First-principles data

r2SCAN gives PdPtFe2 (space group No. 65) (at 8 GPa) a magnetization M of 1.7 Bohr magnetons per atom. PBE gives Y2ScBN4 (space group P2/m) a theoretical E_g^dir of 0.304 eV. PBE+D2 predicts that MoTiH (space group No. 8) (remark: doubtful: it includes the strain energy of another functional's geometry) has a ΔH_f of -0.2 eV per atom. LDA gives InBiSb2Te6 (space group No. 160) (at 0.5 GPa) an atomic volume of 31 Å³/atom. GFN1-xTB (tight binding) gives Ge3SiC2 (space group No. 156) (at 3 GPa) an atomic volume of 16 Å³/atom. PBEsol gives ε-TiH2 (space group I4/mmm) (remark: doubtful) a mean Fermi speed of 2.404 10⁵ m/s. BLYP predicts that NiSrOS (space group No. 47) has an average DOS within approximately ±0.2 eV of the Fermi level of 0.713 states/eV per atom and a mean Fermi speed of 2.815 10⁵ m/s. r2SCAN gives Pb4GeSn3 (space group No. 3) ([001] axis strained uniaxially by -2%) a longest center-to-vertex distance in the Pb coordination polyhedron of 2.962 Å and an average Poisson strain of 0.738 %. PET-OMat-S (machine-learned potential) gives Ni2Zn2SbAs (space group P4mm) a Voigt–Reuss–Hill shear modulus of 24.09 GPa, a Young's modulus E in the Hill approximation of 67.28 GPa, an elastic stiffness coefficient c11 of 126.4 GPa, an elastic stiffness coefficient c12 of 123.0 GPa, an elastic stiffness coefficient c13 of 76.55 GPa and an elastic stiffness coefficient c33 of 167.9 GPa. SevenNet-l3i5 (machine-learned potential) gives LaYCo2O6 (space group P-3m1) (remark: not the ground state; without LO-TO splitting) a highest-frequency Γ mode without LO–TO splitting of 802 cm⁻¹. PBEsol+SOC predicts that NaCsCl2 (space group No. 166) ((0001) plane strained biaxially by +3%, remaining dimensions unchanged) has a theoretical E_g^dir of 4.303 eV. RPBE gives MgHfCs2Br6 (space group No. 164) a ΔH_f of -1.7 eV per atom. PET-OMat-S (machine-learned potential) gives BaTi3O6 (space group P4/mmm) (at 3 GPa) an atomic volume of 12 Å³/atom. SevenNet-l3i5 (machine-learned potential) predicts that CdLaScO4 (space group I4mm) has an atomic volume of 15 Å³/atom. PBEsol gives an isolated sheet of VTe2 (biaxially strained in plane by +1%) (remark: doubtful) a magnetization M of 0.2 Bohr magnetons per atom. r²SCAN+rVV10 predicts that an isolated sheet of CdI2 has an ionization potential (IP) of 6.6 eV. PET-OMAD-S+D3(BJ) (machine-learned potential) predicts that NaH4BO4 (space group P21/c) (at 2 GPa) has an atomic volume of 8 Å³/atom. In the lab, NaH4BO4 (P21/c) at ambient pressure shows a volume of 8.88 Å³/atom (diffraction). PBEsol gives Pb6SSe3Te2 (space group No. 6) ([001] axis strained uniaxially by -3%) a total energy per atom referenced to zero strain of 3.653 meV per atom and a σ_uniaxial (tensile > 0) of -1.274 GPa. PBE+U gives Sr5Cr2VO10 (space group I4mm) an a of 5.411 Å and a lattice parameter c of 17.64 Å. HSE06 predicts that Mo3WS8 (space group No. 25) (fixed WMo3Se8 cell) has a theoretical band gap E_g of 0.9 eV. optB88-vdW predicts that Ge3S2Se (space group No. 164) has an atomic volume of 21 Å³/atom. Stillinger-Weber (force field) gives CdHg2SeTe2 (space group P3m1) an atomic volume of 32 Å³/atom. rVV10 gives Ge2SbGaTe5 (space group No. 156) (30% unlike-species pairs, P3m1 ordering) a crystallographic density D_x of 5.920 g cm⁻³, a mean nearest-neighbor separation of 2.935 Å, an a of 4.254 Å and a lattice parameter c of 34.89 Å. rVV10 predicts that SnGe4SeTe4 (space group No. 160) (+2.4% (0001) biaxial strain) (remark: doubtful) has an effective mass of electrons of 0.28 m₀. PBE gives ScAlN2 (space group P3m1) (on the lattice of GaAlN2) a lowest zone-center optical phonon frequency (negative if imaginary) of 178.8 cm⁻¹, an average high-frequency dielectric constant of 5.844, a long-wavelength index of refraction (isotropic average) of 2.417 and a linear birefringence (e-ray index minus o-ray index) of -0.037. PBE predicts that Ti2CN (space group No. 166) (fixed Hf2CN cell) has a mean nearest-neighbor separation of 2.289 Å and a mean distance d_avg of the 6 nearest atoms from the Ti site of 2.297 Å. Stillinger-Weber (force field) predicts that Zn2Hg2TeSe3 (space group No. 42) has an atomic volume of 27 Å³/atom. PBEsol predicts that fcc Cu has an average DOS within approximately ±0.2 eV of the Fermi level of 0.298 states/eV per atom, a mean Fermi speed of 10.93 10⁵ m/s, a Voigt–Reuss–Hill shear modulus of 58.76 GPa, a Young's modulus E in the Hill approximation of 157.7 GPa, an elastic stiffness coefficient c11 of 205.8 GPa and an elastic stiffness coefficient c12 of 145.8 GPa. In experiments on it, the shear modulus is 46.4 GPa (fcc), the Young's modulus is 120 GPa (293 K, soft), the C11 is 168 GPa (fcc, single crystal) and the C12 is 122 GPa (cubic, 298 K). PET-OMAD-S (machine-learned potential) gives ZrHfO4 (space group No. 115) ([001] axis strained uniaxially by -1%) (remark: without LO-TO splitting) a highest-frequency Γ mode without LO–TO splitting of 649 cm⁻¹. HSE06@PBE predicts that MoWSe3Te (space group No. 156) (-0.8% (0001) biaxial strain) has a theoretical E_g^dir of 1.630 eV. PBE gives Ta3V8W (space group R3m) (-1.2% biaxial strain in the (0001) plane) an average DOS within approximately ±0.4 eV of the Fermi level of 0.809 states/eV per atom, a total energy per atom referenced to zero strain of 3.604 meV per atom and an average in-plane normal stress (+ tensile, − compressive) of -3.487 GPa. r2SCAN predicts that Ga2SrSe4 (space group No. 66) (-1.2% (010) biaxial strain) has an effective mass of electrons of 0.35 m₀.